Simulation summary

| compound | symmetry | system | method | remark | result | expt. |
|---|---|---|---|---|---|---|
| KS9 | C2 | - | HSE06 | - | computed lowest direct bandgap 2.56 eV | - |
| Ca3Sb2Br6 | R-3m | - | vdW-DF3-opt2 | - | V/N 32.6 Å3/atom | - |
| W7OsC8 | P-6m2 | - | r2SCAN | - | magnetic moment 0.00 μB per atom | - |
| Hf10C6As5 | P63/mmc | - | r2SCAN | - | E_f -1.00 eV atom⁻¹ | - |
| Be3B2N4 | P63mc | - | r2SCAN | - | density 3.04 g/cm3; formation energy with respect to competing phases 185 meV per atom; cohesive energy E_c 5.88 eV atom⁻¹ | - |
| ScIr2Si2 | I4/mmm | (001)-oriented surface | r2SCAN | - | E_ad (intact H2O, r2SCAN) -1.06 eV | - |
| P-copper tungsten sulfide | - | H at an interstitial site | r2SCAN+rVV10, against HSE06's band edges | - | position of the defect's donor level below E_CBM 0.92 eV; acceptor ionisation energy (E_A − E_V) 2.05 eV; deepest defect transition level, from the nearer of the VBM and CBM 0.92 eV | - |
| Tc3Co | P63/mmc | (10-10) surface | RPBE | on (10−10), next to Co and Tc | dissociative adsorption barrier of gas-phase N2 (RPBE) 0.40 eV; activation barrier E_a for N2(ads) dissociation calculated with the RPBE functional 1.01 eV; DFT-RPBE transition state energy for dissociative chemisorption of N2 0.40 eV; RPBE dissociative adsorption energy of N2 (adjacent fragments) -1.24 eV | - |
| LiSr2Mg2AlN4 | P21/m | - | an estimate of Ce³⁺'s light (r2SCAN+U ΔSCF and a learned potential's force constants) | - | estimated ΔE_Stokes(Ce³⁺) 0.19 eV; estimated FWHM of each of the two Ce³⁺ emission bands at 300 K 182 meV | - |
| Mo2TcSi | P42/mmc | - | r2SCAN+rVV10 | - | density 9.28 g/cm3; formation energy with respect to competing phases 44 meV per atom; cohesive energy E_c 6.14 eV atom⁻¹; electronic density of states at the Fermi level N(E_F) 0.55 per eV per atom | - |
| AgAlSiTe4 | I-4 | - | a fit to the RPA's screening (on r2SCAN's bands) | - | range-separation parameter μ 1.17 Å⁻¹ | - |
| K2Ta3Ru8In2Sn5 | P-4m2 | - | r2SCAN+rVV10 | - | shear modulus G 21 GPa; Young's modulus E 52 GPa | - |
| Sc4TaN5 | Immm | (105) surface | r2SCAN+rVV10 | - | work function 2.39 eV | - |
| MgGaAlO4 | Imma | - | r2SCAN | - | V/N 9.7 Å3/atom | - |
| Mg3Co2F12 | P-421m | - | r2SCAN | - | density 3.58 g/cm3; formation energy with respect to competing phases 16 meV per atom; cohesive energy E_c 4.51 eV atom⁻¹ | - |
| Sc2TaC2Br | P-3m1 | - | r2SCAN | - | shear modulus G 86 GPa; Young's modulus E 213 GPa | - |
| Sr2WO5 | Pnma | - | r2SCANh | - | computed lowest direct bandgap 4.21 eV; computed E_g^SOC 4.16 eV; density 6.70 g/cm3; formation energy with respect to competing phases 13 meV per atom | Sr2WO5 (Pna21): band gap = 4.0 eV (powder, UV-vis diffuse reflectance) |
| AgMgIn2V3O12 | C2/c | - | PBEsol | - | V/N 13.5 Å3/atom | - |
| yttrium oxytelluride | P-3m1 | H at an interstitial site | the study of a defect (r2SCAN+rVV10, against HSE06's band edges) | - | formation energy of the defect with the Fermi level at mid-gap, under growth conditions that favour it 0.44 eV | - |
| Pt3Rh4Se11S2 | P3 | - | r2SCAN+rVV10 | the magnetic order is undecided | magnetic moment 0.00 μB per atom | - |
| KGaTi2O6 | Cmcm | (010)-oriented surface | band alignment in G0W0 (on r2SCAN's bands) | - | E_vac − E_VBM (G0W0, lowest-energy surface) 5.65 eV; depth of the G0W0 conduction band minimum below the vacuum level at the most stable surface 0.14 eV | - |
| ZnBe3O4 | P-43m | - | r2SCAN | - | density 4.04 g/cm3; formation energy with respect to competing phases 122 meV per atom; cohesive energy E_c 5.53 eV atom⁻¹ | - |
| Nd4TeSe5 | I-4 | - | r2SCAN | - | density 6.56 g/cm3; formation energy with respect to competing phases 46 meV per atom | - |
| Li2BaGeS4 | I-42m | - | PBE0 | - | computed energy band gap 3.96 eV | band gap = 3.66 eV (tetragonal) |